Computed values

InTe (space group P63/mmc, hexagonal), nanosheet, 3 layers
functional: HSE06@PBE
computed smallest direct gap: 1.309 eV
expt.: InTe (P63/mmc): band gap = 2.1 eV (film, 1 layer, scanning tunnelling spectroscopy)

Ga2InP2As (space group Imm2, orthorhombic), (100) surface plane, 4.0 Å film
functional: PBE+D4
computed smallest direct gap: 1.883 eV

gamma-InSe (space group R3m)
functional: DFT-r2SCAN
computed smallest direct gap: 0.817 eV
expt.: smallest direct gap = 1.35 eV (rhombohedral)

In2Sb2Se3Te3 (space group Cm), sheet, 1 layer
functional: HSE06@PBE
computed smallest direct gap: 1.324 eV

Re3S4Cl (space group P-1, triclinic), nanosheet, 1 layer
functional: PBE+D3(BJ)
computed smallest direct gap: 1.498 eV

KC (space group Immm, orthorhombic)
functional: PBE+D3
computed smallest direct gap: 3.139 eV

arsenopyrite-type RuSbS
functional: DFT-HSE06
computed smallest direct gap: 1.905 eV

CdZn2Se3 (space group Imm2)
functional: PBEsol+D3(BJ)
computed smallest direct gap: 1.113 eV

Ta2BaO6 (space group Pbam, orthorhombic), (100) surface plane, 6.1 Å film
functional: HSE06@PBE
computed smallest direct gap: 5.317 eV
expt.: bulk Ta2BaO6 (tetragonal, P4/mbm): band gap = 3.8 eV

Sr2NF (space group R-3m, rhombohedral)
functional: PBE0@PBE
computed smallest direct gap: 3.302 eV

KAlMo2O8 (space group P-3m1)
functional: HSE06@PBE
computed smallest direct gap: 5.728 eV

HfSSe (space group P2/m, monoclinic)
functional: HSE06@PBE
computed smallest direct gap: 1.619 eV

h-MgO (space group P63/mmc, hexagonal)
functional: HSE06@PBE
computed smallest direct gap: 4.867 eV
expt.: MgO (Fm-3m): band gap = 7.67 eV (ground-state structure, not zinc-blende)

ordered Mg0.5Zn0.5O (space group P3m1, trigonal), (11-20) surface plane, 6.5 Å film
functional: DFT-HSE06
computed smallest direct gap: 3.891 eV
expt.: Mg0.5Zn0.5O (alloy, P63mc): band gap = 4.5 eV (film)

ordered Sr0.5Ca0.5H2 (space group Pmc21, orthorhombic), (010) surface plane, 13.9 Å film
functional: DFT-PBEsol
computed smallest direct gap: 2.773 eV

InAs, slab model of the (110) surface, about 11 Å thick, with P for the outermost As
functional: DFT-HSE06
computed smallest direct gap: 1.312 eV

LiCl (space group P63mc)
functional: DFT-PBE
computed smallest direct gap: 5.922 eV
expt.: LiCl (NaCl structure, Fm-3m): band gap = 9.4 eV

ordered GaSe0.5S0.5 (space group P63mc, hexagonal), nanosheet, 2 layers
functional: HSE06@PBE
computed smallest direct gap: 2.527 eV

B1 KF, (001) surface plane, 10.6 Å film
functional: HSE06@PBE
computed smallest direct gap: 7.162 eV
expt.: bulk KF (NaCl structure, Fm-3m): band gap = 11.0 eV (approximate value)

ordered Ge0.25Si0.75 (space group P2/m, monoclinic)
functional: DFT-PBEsol
remark: doubtful: the gap is so narrow that the bands may be crossed or inverted
computed smallest direct gap: 0.319 eV

alpha-TiNBr (space group Pmmn, orthorhombic), nanosheet, 2 layers
functional: DFT-HSE06
computed smallest direct gap: 1.611 eV

C (space group Fd-3m)
functional: DFT-PBEsol
computed smallest direct gap: 5.649 eV
expt.: smallest direct gap = 7.3 eV (diamond)

Zn3SeTe2 (space group P3m1), (11-20) surface, 4.3 Å film
functional: HSE06@PBE
computed smallest direct gap: 3.263 eV

GeSiO4 (space group Pmn21), (100) surface, 5.6 Å film
functional: PBE+D3(BJ)
computed smallest direct gap: 2.764 eV